Computed values

Within PET-MAD-S 1.6 (machine-learned potential), CdHfMoO6 [P312, #149] is found to have a G_Hill of 45.85 GPa, a Hill Young's modulus EH of 122.7 GPa, an elastic tensor component C11 of 270.7 GPa, an elastic tensor component C12 of 156.1 GPa, an elastic tensor component C13 of 73.47 GPa and an elastic tensor component C33 of 124.1 GPa. GaAlN2 [P3m1] was studied in PBEsol, where its G_Hill equals 112.1 GPa, its Hill Young's modulus EH equals 282.6 GPa, its elastic tensor component C11 equals 362.0 GPa, its elastic tensor component C12 equals 133.4 GPa and its elastic tensor component C13 equals 99.18 GPa. Al2BAs3 [P3m1, #156] (on the lattice of Ga2BAs3) was studied in PBE, where its G_Hill equals 46.57 GPa, its Hill Young's modulus EH equals 116.1 GPa, its elastic tensor component C11 equals 134.0 GPa, its elastic tensor component C12 equals 41.26 GPa and its elastic tensor component C13 equals 39.81 GPa. When CdS (hexagonal, P63mc) is measured, the shear modulus is 15 GPa (polycrystal, 293 K) and the Young's modulus is 42 GPa (293 K, polycrystal average from single-crystal data). zinc blende cadmium(II) sulfide was studied in PBEsol, where its G_Hill equals 17.67 GPa, its Hill Young's modulus EH equals 48.41 GPa, its elastic tensor component C11 equals 74.77 GPa, its elastic tensor component C12 equals 55.56 GPa and its elastic tensor component C44 equals 26.56 GPa. LiMgPtSn [F-43m, #216] was studied in PET-OMat-S (machine-learned potential), where its G_Hill equals 34.83 GPa, its Hill Young's modulus EH equals 91.77 GPa, its elastic tensor component C11 equals 100.9 GPa, its elastic tensor component C12 equals 75.05 GPa, its elastic tensor component C44 equals 65.89 GPa and its isotropic Poisson ratio (VRH) equals 0.317. Within SevenNet-0 (machine-learned potential), Cd2HfZrO6 [P4/mmm, #123] is found to have a G_Hill of 49.41 GPa, a Hill Young's modulus EH of 133.5 GPa, an elastic tensor component C11 of 212.4 GPa, an elastic tensor component C12 of 154.3 GPa, an elastic tensor component C13 of 80.90 GPa and an elastic tensor component C33 of 286.1 GPa. MgCdZn2S4 [Amm2, #38] was studied in SevenNet-l3i5 (machine-learned potential), where its G_Hill equals 15.98 GPa and its Hill Young's modulus EH equals 43.62 GPa. Within GFN1-xTB (tight binding), Al4P3N [P-43m] is found to have a G_Hill of 36.69 GPa, a Hill Young's modulus EH of 94.36 GPa, an elastic tensor component C11 of 107.5 GPa, an elastic tensor component C12 of 56.44 GPa and an elastic tensor component C44 of 46.77 GPa. MgCdSn2O6 [R3] was studied in MACE-MPA-0 (machine-learned potential), where its G_Hill equals 56.49 GPa, its Hill Young's modulus EH equals 148.6 GPa, its elastic tensor component C11 equals 258.5 GPa, its elastic tensor component C12 equals 120.7 GPa, its elastic tensor component C13 equals 75.40 GPa and its elastic tensor component C33 equals 181.8 GPa. Within PET-MAD-S 1.6 (machine-learned potential), Si7Ge [P-43m, #215] is found to have a G_Hill of 54.12 GPa, a Hill Young's modulus EH of 133.9 GPa, an elastic tensor component C11 of 137.6 GPa, an elastic tensor component C12 of 58.40 GPa, an elastic tensor component C44 of 66.75 GPa and an isotropic Poisson ratio (VRH) of 0.237. sodium lanthanum titanate (NaLaTi2O6) [Fm-3m, #225] was studied in MACE-MPA-0 (machine-learned potential), where its G_Hill equals 102.5 GPa, its Hill Young's modulus EH equals 260.7 GPa, its elastic tensor component C11 equals 340.5 GPa, its elastic tensor component C12 equals 114.2 GPa, its elastic tensor component C44 equals 96.03 GPa and its isotropic Poisson ratio (VRH) equals 0.271. Within SevenNet-0 (machine-learned potential), BaTi2SnO6 [Fm-3m] is found to have a G_Hill of 89.53 GPa, a Hill Young's modulus EH of 226.9 GPa, an elastic tensor component C11 of 270.5 GPa, an elastic tensor component C12 of 108.7 GPa and an elastic tensor component C44 of 95.80 GPa. cubic germanium monosulfide [Fm-3m, #225] was studied in r2SCAN, where its G_Hill equals 53.70 GPa, its Hill Young's modulus EH equals 128.2 GPa, its elastic tensor component C11 equals 187.7 GPa, its elastic tensor component C12 equals 10.73 GPa, its elastic tensor component C44 equals 37.97 GPa and its isotropic Poisson ratio (VRH) equals 0.194. Zn2HfSnO6 [R3, #146] was studied in SevenNet-0 (machine-learned potential), where its G_Hill equals 68.65 GPa, its Hill Young's modulus EH equals 181.9 GPa, its elastic tensor component C11 equals 285.9 GPa, its elastic tensor component C12 equals 144.6 GPa, its elastic tensor component C13 equals 119.1 GPa and its elastic tensor component C33 equals 232.1 GPa. As measured, Ti0.75Nb0.25C (alloy, Fm-3m) has a Young's modulus of 497 GPa (nanoindentation). Ti3NbC4 [R-3m, #166] was studied in MACE-MPA-0 (machine-learned potential), where its G_Hill equals 196.9 GPa, its Hill Young's modulus EH equals 478.6 GPa, its elastic tensor component C11 equals 530.5 GPa, its elastic tensor component C12 equals 143.5 GPa, its elastic tensor component C13 equals 166.6 GPa and its elastic tensor component C33 equals 510.3 GPa. Na3CuBr4 [P-43m, #215] was studied in PW91, where its G_Hill equals 0.86 GPa, its Hill Young's modulus EH equals 2.55 GPa and its elastic tensor component C44 equals 0.58 GPa. HgZn2SeTe2 [P3m1, #156] was studied in PET-OMat-S (machine-learned potential), where its G_Hill equals 9.98 GPa, its Hill Young's modulus EH equals 27.67 GPa, its elastic tensor component C11 equals 62.56 GPa, its elastic tensor component C12 equals 28.92 GPa, its elastic tensor component C13 equals 27.33 GPa and its elastic tensor component C33 equals 73.81 GPa. Within SevenNet-0 (machine-learned potential), Zr10Al3P3 [P-62m, #189] is found to have a G_Hill of 29.26 GPa, a Hill Young's modulus EH of 80.05 GPa, an elastic tensor component C11 of 157.1 GPa, an elastic tensor component C12 of 104.1 GPa, an elastic tensor component C13 of 69.10 GPa and an elastic tensor component C33 of 126.8 GPa. Within PET-OMAD-S (machine-learned potential), In6Se7 [P21/m, #11] is found to have a G_Hill of 16.89 GPa, a Hill Young's modulus EH of 44.06 GPa, an isotropic Poisson ratio (VRH) of 0.304, a longitudinal acoustic velocity (polycrystalline average) of 3.093 km s⁻¹, a transverse sound velocity vt of the polycrystalline aggregate of 1.642 km s⁻¹ and a θD from elastic constants of 186.1 K. MnFePtNi5 [Imma, #74] was studied in MACE-MPA-0 (machine-learned potential), where its G_Hill equals 100.1 GPa, its Hill Young's modulus EH equals 258.2 GPa, its highest phonon frequency at q = 0 for the cell used in the calculation equals 266.6 cm^-1, its E − E(Amm2 ordering) equals 3.159 meV per atom, its isotropic Poisson ratio (VRH) equals 0.290 and its longitudinal acoustic velocity (polycrystalline average) equals 5.710 km s⁻¹. Within PET-OMat-S (machine-learned potential), VMnB8 [P2/m] is found to have a G_Hill of 227.7 GPa and a Hill Young's modulus EH of 523.0 GPa. Within PBEsol, Mg4SSe2Te [Pm] is found to have a G_Hill of 14.00 GPa and a Hill Young's modulus EH of 38.14 GPa. Within PET-MAD-S 1.6 (machine-learned potential), CuTl5Se8 [P-42m] is found to have a G_Hill of 14.80 GPa, a Hill Young's modulus EH of 37.93 GPa, an elastic tensor component C11 of 40.52 GPa, an elastic tensor component C12 of 23.12 GPa, an elastic tensor component C13 of 23.38 GPa and an elastic tensor component C33 of 39.57 GPa. In the lab, Te (P3221) shows a shear modulus of 15.7 GPa (A8), a Young's modulus of 40 GPa (hexagonal), a C11 of 33 GPa (single crystal), a C12 of 9 GPa (single crystal, 293 K, ultrasonic), a C13 of 24.9 GPa (trigonal, single crystal, constant electric field) and a C33 of 71.7 GPa (single crystal). trigonal Te [P3221] was studied in PET-OMat-S (machine-learned potential), where its G_Hill equals 11.68 GPa, its Hill Young's modulus EH equals 30.17 GPa, its elastic tensor component C11 equals 32.22 GPa, its elastic tensor component C12 equals 14.81 GPa, its elastic tensor component C13 equals 20.52 GPa and its elastic tensor component C33 equals 48.73 GPa.